Task: estimate the GGA-PBEsol result for Zr2NbGeO8 (P-4m2).
Answer: calculated band gap 0.00 eV

Q: What does AM05 give for Pb5STe4 (I4/mmm) (+2% biaxial strain in the (001) plane, other dimensions held)?
A: The calculated smallest direct gap is 0.574 eV.

Task: estimate the GW (G0W0@PBEsol) result for NbInO4 (Cmmm).
Answer: calculated band gap 3.46 eV

Q: What does PET-MAD-S 1.6 (machine-learned potential) give for CLYC (YLiCs2Cl6) (-1% uniaxial strain along [110])?
A: The volume is 28.7 Å³/atom.
In the lab, unstrained YLiCs2Cl6 (Fm-3m) shows a volume of 28.82 Å³/atom (diffraction).

Task: estimate the r²SCAN result for ZnCd3S3Se (R3m).
Answer: calculated band gap 1.54 eV

Q: What does GFN1-xTB (tight binding) give for Ti3HfO8 (Pm) (+2% biaxial strain in the (001) plane, other dimensions held) (remark: doubtful: it relaxed to a cell whose proportions differ from the given one's by over 8%)?
A: The hole mass (harmonic mean over directions) is 1.668 m_e, the energy relative to the unstrained cell is 6.930 meV/atom and the mean in-plane stress, positive in tension is 3.338 GPa.

Q: What does GGA-PBE give for In2O3 (Fdd2) (remark: doubtful)?
A: The volume is 12.8 Å³/atom.
In experiments on In2O3 (R-3c), the volume is 12.61 Å³/atom (diffraction).

Q: What does RPBE give for PtCo3Si4 (R3)?
A: The calculated band gap is 0.00 eV.

Task: estimate the PBE+D3(BJ) result for VAsCl (Amm2).
Answer: density of states within about 0.4 eV of the Fermi level 0.721 states/eV per atom and largest spin moment on one atom 1.296 μB

Q: What does HSE06@PBE give for Ga5AlSb6 (R3)?
A: The calculated smallest direct gap is 0.688 eV.

Task: estimate the GGA-PBE result for ScAlO3 (R32) (+2.4% uniaxial strain along [0001]).
Answer: lattice constant a 5.081 Å, lattice constant c 14.05 Å, density 3.804 g/cm³, mean distance to the nearest neighbour 1.982 Å, shortest distance from Sc to its first shell of neighbours 2.031 Å and longest distance from Sc to its first shell of neighbours 2.220 Å
In experiments on unstrained ScAlO3 (perovskite, Pnma), the density is 4.28 g/cm³.

Task: estimate the PBE+D3(BJ) result for Si2GeN4 (P21/m).
Answer: mean electron mass 0.43 m_e

Task: estimate the HSE06@PBE result for Li3PS2Se2 (Fmm2) (-3% uniaxial strain along [001]).
Answer: calculated band gap 2.63 eV

Task: estimate the PBE+U result for Cr3Mn3O8 (P-1).
Answer: calculated gap between filled and empty bands at the mesh's k-points, which can be wider than the band gap (0 if under 0.1 eV) 0.89 eV

Q: What does SevenNet-l3i5 (machine-learned potential) give for HfAl2CN2 (I4/mmm)?
A: The lowest optical phonon at the zone centre (negative if imaginary) is -190.5 cm⁻¹.

Q: What does r²SCAN give for TiHfSr2O6 (I4/m) (remark: doubtful: it includes the strain energy of another functional's geometry)?
A: The energy of formation is -3.61 eV/atom.

Task: estimate the GGA-PBE result for Ni2YbSiGe (I4mm).
Answer: energy of formation -0.67 eV/atom

Task: estimate the rVV10 result for NbTaPdSe6 (Cm).
Answer: density of states within about 0.2 eV of the Fermi level 0.166 states/eV per atom

Q: What does GGA-PBE give for ZnMgO2 (P4/mmm) (-2.4% uniaxial strain along [110]) (remark: without LO-TO splitting)?
A: The top optical phonon is 472 cm-1.

Task: estimate the GGA-PBEsol result for Al3Ni2Co (P4/mmm) (+2.25% shear strain between [100] and [001]).
Answer: mean distance to the nearest neighbour 2.451 Å, shortest distance from Ni to its first shell of neighbours 2.457 Å and longest distance from Ni to its first shell of neighbours 2.503 Å

Q: What does GGA-PBEsol give for Pb3SnGe4 (P-43m)?
A: The energy of formation is 0.21 eV/atom.

Task: estimate the GGA-PBEsol result for L12 GaFe3.
Answer: energy of formation -0.13 eV/atom

Q: What does MACE-MPA-0 (machine-learned potential) give for AlCuO2 (P4mm) (remark: without LO-TO splitting)?
A: The top optical phonon is 718 cm-1.
Experiment gives AlCuO2 (delafossite 3R, R-3m) a highest zone-centre phonon of 773 cm⁻¹ (powder, 300 K, Raman spectroscopy).

Task: estimate the PBE0@PBE result for α-AsS (+5.4% shear strain between [010] and [001]).
Answer: calculated band gap 2.90 eV
Experimentally, unstrained AsS (realgar, P21/c) has a band gap of 2.5 eV.